Calculated properties

| compound | symmetry | case | functional | remark | result | measured |
|---|---|---|---|---|---|---|
| (111) Y4Ir3 surface | I-43d, No. 220 | - | r2SCAN | - | E_surf 1.34 J m⁻² | - |
| Pa5Co22Sn3 | P3m1, No. 156 | elements: metals | r2SCAN | - | minimum swap energy ΔE_swap over pairs of unlike atoms -0.40 eV | - |
| Ba2HoInTe5 | Cmc21 | - | r2SCAN+rVV10 | 4f moments left out | net magnetic moment μ 0.00 Bohr magnetons per atom | - |
| TiTaIr2 | P4/mmm | (111) surface | r2SCAN | - | E_surf 2.04 J m⁻² | - |
| BaAg2SnS4 | I222 | - | r2SCAN | - | net magnetic moment μ 0.00 Bohr magnetons per atom | - |
| Sr2MgCdAs2Se | P6_3mc, No. 186 | - | HSE06 | - | calculated bandgap energy 1.72 eV | - |
| Na2CdSiSe4 | P-421m | - | HSE06 | - | calculated lowest direct bandgap 2.89 eV; calculated Eg^SOC 2.58 eV | - |
| Lu2NiSn6 | Cmmm | (151) surface, no spin | r2SCAN | - | work function 4.25 eV | - |
| V2Tc2CoSi | P-3m1 | - | r2SCAN | - | average vacancy-set energy 2.47 eV | - |
| Cs4Li4Cu2Ga2Se5S3 | C2 | (31-2) surface | r2SCAN | - | E_surf 0.35 J m⁻² | - |
| Y16In15AlO48 | P-1, No. 2 | - | HSE06 | - | net magnetic moment μ 0.00 Bohr magnetons per atom | - |
| (100) Co2PtGe4As2 surface | P2_1/c, No. 14 | - | r2SCAN | - | E_surf 1.13 J m⁻² | - |
| lithium tetrasilicate | Ccc2, No. 37 | - | r2SCAN | - | net magnetic moment μ 0.00 Bohr magnetons per atom | - |
| Y16MnGa15O48 | Pm, No. 6 | - | r2SCANh | - | enthalpy of formation -3.02 eV per atom | - |
| Cr3N4 | P-6m2 | (10-10) surface | r2SCAN | - | E_surf 1.99 J m⁻² | - |
| (001) CaCoNiSi2 surface | I-4m2, No. 119 | - | r2SCAN | - | work function 2.48 eV | - |
| Y4Pa3Bi7 | C2/m, No. 12 | - | r2SCAN | - | atomic volume 32.1 A^3/atom | - |
| ZnBeSc(PO4)F4 | I-4m2 | - | r2SCAN | - | modulus of rigidity (G) 53 GPa; Young's modulus E 142 GPa | - |
| TlAs | P-3m1, No. 164 | - | RPBE | on (0001) | E_pzc from RPBE -0.58 V; double-layer capacitance (RPBE) 10.4 μF/cm² | - |
| Sc4Ta2B6N3 | P-3m1, No. 164 | - | r2SCAN | - | atomic volume 10.2 A^3/atom | - |
| Y16CuGa15O48 | P-1, No. 2 | - | r2SCANh | - | enthalpy of formation -2.98 eV per atom | - |
| Sr2BeMnO5 | Imma, No. 74 | - | r2SCAN | - | density ρ 5.19 g/cm^3; E_compound − E_competing phases 100 meV per atom; crystal binding energy relative to isolated atoms 5.48 eV per atom | - |
| CaIn2Se4 | R-3m, No. 166 | - | an optimally tuned hybrid (PBE-based) | - | tuned short-range Hartree–Fock exchange fraction 38.4 %; spread Ω of the Wannier function used in the optimal tuning 2.32 Å² | - |
| Zr7PtB8N2 | P-6m2 | - | r2SCAN | - | modulus of rigidity (G) 161 GPa; Young's modulus E 393 GPa | - |
| FeCr3N2 | P4/nmm, No. 129 | - | r2SCAN | the magnetic order is undecided | net magnetic moment μ 0.00 Bohr magnetons per atom | - |
| (211) Au2HfAl surface | Fm-3m, No. 225 | - | PBEsol | - | work function 4.23 eV | - |
| RbKSn2O3 | R-3m, No. 166 | - | r2SCAN+rVV10 | - | density ρ 4.47 g/cm^3; crystal binding energy relative to isolated atoms 4.08 eV per atom | - |
| (001) Na8GaAl4HSi6BO26F surface | P1, No. 1 | - | r2SCAN | perhaps lowered by a distortion | E_surf 1.54 J m⁻² | - |
| Cs2Bi4O11 | C2/m | - | r2SCAN | - | atomic volume 18.7 A^3/atom | - |
| CsLa4Ni9ZnGe10 | Cc | - | r2SCAN, for its lowest face | - | surface energy γ 0.31 J m⁻²; work function Φ 0.81 eV | - |
| Sc4GeS2 | Cmcm | - | r2SCAN+rVV10 | - | B0 97 GPa | - |
| iron monoboride | I4_1/amd, No. 141 | - | r2SCAN | - | atomic volume 8.1 A^3/atom | FeB (Pnma): volume = 8.23 Å³/atom (300 K, diffraction) |